Calculated properties

Compound	Space group	System	Functional	Remark	Result	measured
KNaPo	No. 129	-	HSE06	doubtful: the k-mesh, or the interpolation on it, may be too coarse	reflectivity R(λ = 589 nm) 18.70 %; real part of the complex refractive index at 589 nm 2.517; extinction coefficient κ (λ = 589 nm) 0.114	-
TiWRu6Al4 intermetallic	No. 47	1 + 1 superlattice	optB88-vdW	-	N(E) within ~0.4 eV of E_F 0.493 states/eV per atom	-
silver aluminum selenide	No. 31	-	PBEsol	-	average volume per atom 24 Å³/atom	AgAlSe2 (I-42d): volume 23.83 Å³/atom (diffraction)
manganese aluminum gallium germanide Mn2Al4GaGe	No. 164	2 + 2 superlattice	EV93	-	magnetization M 0.2 μB per atom	-
Al2NbVO8	Pmma	2 + 2 superlattice	LDA	-	hole effective mass (harmonic mean over directions) 1.550 m0	-
Ti2TaNb	Pmm2	1 + 1 superlattice	LDA	-	N(E) within ~0.4 eV of E_F 1.487 states/eV per atom	-
palladium boride Pd2B	No. 140	-	HSE06	-	theoretical energy band gap 0.0 eV	-
lithium cobalt iridium silicide LiCoIrSi	No. 156	3 + 3 superlattice	r²SCAN+rVV10	-	average volume per atom 11 Å³/atom	-
NbS2H	-	atomically thin sheet	rev-vdW-DF2	-	ionisation energy 6.9 eV	-
MgZr2In intermetallic	No. 123	-	HISS	-	N(E) within ~0.4 eV of E_F 0.648 states/eV per atom	-
Zr2PdAuGa2 intermetallic	No. 187	1 + 1 superlattice	vdW-DF-cx	-	theoretical energy band gap 0.0 eV	-
vanadium diselenide	No. 160	-	r²SCAN+D3(BJ)	-	magnetization M 0.3 μB per atom	-
silver aluminum gallium oxide Ag2AlGaO4	No. 164	3 + 3 superlattice	PBEsol	-	hole effective mass (harmonic mean over directions) 0.909 m0; G_H 56.00 GPa; VRH Young's modulus 150.8 GPa; Hill-averaged Poisson ratio 0.346	-
LaIr2AsSi	No. 107	-	WC	-	reflectivity R(λ = 589 nm) 44.90 %; real part of the complex refractive index at 589 nm 3.049; extinction coefficient κ (λ = 589 nm) 2.396; real part of the complex refractive index at 193 nm 2.099; extinction coefficient κ (λ = 193 nm) 2.213	-
niobium cobalt silicide NbCoSi	No. 62	-	BEEF-vdW	-	N(E) within ~0.4 eV of E_F 0.545 states/eV per atom	-
Cu2PdAuSn2 intermetallic	No. 107	1 + 1 superlattice	optB88-vdW	-	N(E) within ~0.4 eV of E_F 0.328 states/eV per atom	-
Hf3Zr3Ru4Ir2 intermetallic	No. 123	1 + 1 superlattice	PBEsol	-	C33 332.3 GPa; C44 71.55 GPa; Hill-averaged Poisson ratio 0.340; polycrystalline longitudinal elastic wave velocity v_l 4.841 km/s; v_t (polycrystal) 2.384 km/s; elastic-constant Debye temperature T_D 310.6 K	-
Ti4Zn2ON	No. 12	2 + 2 superlattice	PBEsol	-	theoretical energy band gap 0.0 eV	-
Co4PtNi	P6/mmm	-	PET-OMat-S (machine-learned potential)	-	average volume per atom 12 Å³/atom	-
indium bismuth selenide InBiSe2	No. 166	-	HSE06	-	average volume per atom 29 Å³/atom	-
cobalt zirconium silicide Co2ZrSi2	No. 139	-	PET-OMat-S (machine-learned potential)	-	formation energy from the elements -0.8 eV atom⁻¹	-
CaSn2S3	P-3m1	-	mBJ	-	electron band mass 0.31 m0	-
hafnium zirconium titanium telluride HfZrTi2Te8	No. 11	2 + 2 superlattice	r²SCAN+D3(BJ)	-	formation energy from the elements -0.9 eV atom⁻¹	-
ZrSeHI	-	atomically thin sheet, two layers, turned 180°, Se over H	HLE17	doubtful	ionisation energy 4.5 eV	-